DFT results

crystal & symmetry & system & theory & remark & result & expt. \\
\hline
LiAuI4 & P21/c & +1% biaxial strain in the (001) plane & PET-OMAD-S+D3(BJ) (machine-learned potential) & - & volume 29.6 Å³ per atom & unstrained LiAuI4 (P21/c): volume = 33.09 Å³/atom (diffraction) \\
h-BN & - & +1.6% strain along [1-100], no Poisson relaxation & GFN1-xTB (tight binding) & without LO-TO splitting & highest zone-center phonon 1218 cm⁻¹ & unstrained BN (hexagonal layered (h-BN), P63/mmc): highest zone-centre phonon = 1365 cm⁻¹ (powder, Raman spectroscopy) \\
hexagonal GaP & No. 186 & lattice fixed to that of GaAs & HSE06@PBE & - & calculated smallest direct gap 1.657 eV & GaP (P63mc): band gap = 2.19 eV (nanostructure, film, 10 K, photoluminescence excitation) \\
tetragonal SrLi2GeS4 & No. 121 & ε_biax = +0.8% in the (001) plane & PBE+D3 & - & hole mass (harmonic mean over directions) 0.786 m_e; energy relative to the unstrained cell 0.688 meV/atom; mean in-plane stress, positive in tension 0.656 GPa & - \\
orthorhombic Ni5Pt3CoFe3 & No. 25 & - & MACE-MPA-0 (machine-learned potential) & - & volume 12.5 Å³ per atom & - \\
trigonal GeSc4Te7 & No. 164 & - & GGA-PBE & - & calculated smallest direct gap 1.000 eV & - \\
RhCu & Pmmn & - & r2SCAN meta-GGA & - & density of states within about 0.4 eV of the Fermi level 1.026 states/eV per atom & - \\
Sc4GeAlC2 & P-6m2 & - & SevenNet-l3i5 (machine-learned potential) & - & volume 17.2 Å³ per atom & - \\
orthorhombic Ni2PAs & No. 38 & Amm2 chemical order, 50% hetero-pairs & GGA-PBE & - & calculated band gap 0.00 eV & - \\
clinopyroxene MgCaSi2O6 & - & - & DFT-LDA & - & volume 10.6 Å³ per atom & volume = 10.93 Å³/atom (10 K, diffraction) \\
SiGe & Pmma & - & DFT-LDA & - & calculated smallest direct gap 0.472 eV & - \\
monoclinic Nb2LuLaO8 & No. 5 & - & GGA-PBEsol & - & electron effective mass 1.41 electron masses & - \\
rhombohedral Ni3S2 & - & ε_biax = -3% in the (0001) plane & GGA-PBE & - & strain normal to the (0001) plane 2.495 % & - \\
InGaZnO4 & R3m & -1.5% uniaxial strain along [1-100] & AM05 & - & calculated band gap 1.14 eV & unstrained InGaZnO4 (R-3m): band gap = 3.27 eV (powder, optical gap) \\
trigonal PbGe2SeTe2 & No. 156 & - & r2SCAN meta-GGA & - & formation energy -0.22 eV per atom & - \\
purple plague (Al2Au) & Fm-3m & - & GGA-PBE & - & lowest optical phonon at the zone centre (negative if imaginary) 220.3 cm⁻¹ & - \\
hexagonal Ni7Si4 & No. 187 & ε_biax = +1.5% in the (0001) plane & GGA-PBEsol & - & density of states within about 0.4 eV of the Fermi level 0.498 states/eV per atom; energy relative to the unstrained cell 7.117 meV/atom; mean in-plane stress, positive in tension 6.898 GPa & - \\
zinc-blende CdSe & - & - & PET-OMat-S (machine-learned potential) & - & volume 29.9 Å³ per atom & CdSe (P63mc): volume = 28.05 Å³/atom (diffraction) \\
monoclinic HfY2GeO7 & No. 8 & - & r²SCAN+rVV10 & - & calculated smallest direct gap 2.942 eV & - \\
tetragonal Zr2PbSrO6 & No. 123 & lattice fixed to that of SrPbTi2O6 & r2SCAN meta-GGA & doubtful & hole mass (harmonic mean over directions) 0.671 m_e & - \\
NdLa & R-3m & - & GGA-PBE & - & density of states within about 0.2 eV of the Fermi level 2.744 states/eV per atom; mean Fermi velocity 2.003 10⁵ m/s; spin polarisation near the Fermi level 50.08 %; largest spin moment on one atom 3.290 μB & - \\
NaPO3 & R3m & - & rev-vdW-DF2 & - & density 2.337 g/cm³; mean distance to the nearest neighbour 1.659 Å; lattice constant a 5.564 Å; lattice constant c 8.107 Å & NaPO3 (phase not stated): density = 2.476 g/cm³ (soluble form of metaphosphate) \\
Bi2Te2Se & - & two-dimensional (2D) nanosheet, in-plane ε_xx = ε_yy = -0.75% & PBE+rVV10L & - & electron affinity 4.47 eV & - \\
trigonal Al2Ga3ScP6 & No. 156 & - & GGA-PBEsol & without LO-TO splitting & highest zone-center phonon 450 cm⁻¹ & - \\
rhombohedral MnCu6O8 & No. 166 & lattice fixed to that of Ni6MnO8 & GGA-PBEsol & - & magnetic moment 0.18 μB per atom & - \\
InAlBi2 & P-4m2 & - & revPBE & - & volume 37.3 Å³ per atom & - \\
CrZrO3 & Pnma & - & DFT-LDA & not the ground state & largest spin moment on one atom 2.952 μB & - \\
AlInGa2O6 & R3 & - & MACE-MPA-0 (machine-learned potential) & - & volume 10.3 Å³ per atom & - \\
trigonal WMoReSe9 & No. 156 & - & DFT-LDA & - & volume 28.3 Å³ per atom & - \\
tetragonal PbGeSi14 & No. 111 & - & MACE-MPA-0 (machine-learned potential) & - & formation energy 0.10 eV per atom & - \\
hexagonal ZnS & No. 181 & - & GW (G0W0@PBE) & - & calculated smallest direct gap 2.800 eV & ZnS (zinc blende, F-43m): band gap = 3.7 eV \\
hexagonal La2O3 & - & - & optB88-vdW & - & volume 16.6 Å³ per atom & La2O3 (Ia-3): volume = 18.62 Å³/atom (diffraction) \\